Formula	Symmetry	Case	Method	Remark	Volume per atom [A^3/atom]	measured
Be₂Ge₂PBi₃	#5	-	r2SCAN+D3(BJ)	-	24.6	-
Pb3Se4	Pbam	-	r2SCAN	-	30.6	-
W	Im-3m	-	GFN1-xTB (tight binding)	-	17.1	volume = 15.85 Å³/atom (298 K, diffraction)
LaPdMnGe₂	#119	under an applied pressure of 5 GPa	HSE06	-	18.8	-
Ca₂LaCu	#99	-	PET-OMat-S (machine-learned potential)	-	32.2	-
LaYTa2O8	P2	-1.2% biaxial strain in the (001) plane	PBEsol	-	12.6	-
InGaSTe2	Cc	-1.5% biaxial strain in the (001) plane	r2SCAN+D3(BJ)-ATM	-	30.3	-
chalcopyrite magnesium silicon phosphide	-	under uniaxial strain of +1% in the [110] direction	r2SCAN	-	20.9	unstrained MgSiP2 (I-42d): volume = 20.65 Å³/atom (diffraction)
Ba3Ti2S7	I4/mmm	at 1 GPa	optPBE-vdW	-	24.2	-
VMo₂CrO₆	#146	-	LDA	-	9.4	-
ordered Ca₃Mg₀.₅Cd₁.₅Al	#107	-	SevenNet-0 (machine-learned potential)	-	28.3	-
fcc aluminum	-	-	PBEsol	-	16.2	volume = 16.41 Å³/atom (diffraction)
1T-titanium diselenide	-	under uniaxial strain of +2.4% in the [112̄0] direction	vdW-DF3-opt2	-	21.7	unstrained TiSe2 (P-3m1): volume = 21.60 Å³/atom (diffraction)
MgScNO	#123	-	PBEsol	-	10.5	-
inverse perovskite Sr₃NSb	-	-3% (001) biaxial strain	PBEsol	-	25.7	-
Mg₃AgCu₂	#123	-	SOGGA11	-	17.5	-
ZrHfNiSi₃	#38	-	HSE06	-	16.2	-
In₄N₂PAs	#6	-	HSE06	-	20.8	-
LaNiN₂	#123	-	HSE06	-	13.1	-
cinnabar (mercury sulfide)	#154	-	MS-B86bl	doubtful: it relaxed to a cell whose proportions differ from the given one's by over 8%	34.7	volume = 23.55 Å³/atom (diffraction)
Zn₂Al	#65	-	PBEsol	-	14.9	-
CaTlSbBr₂Cl₄	#5	under uniaxial strain of -3% in the [001] direction	PBEsol	-	32.5	-
ordered Ba₀.₇₅Sr₀.₂₅	#187	-	PBEsol	-	56.4	-
SnSi₄C	#44	-	r2SCAN	-	18.5	-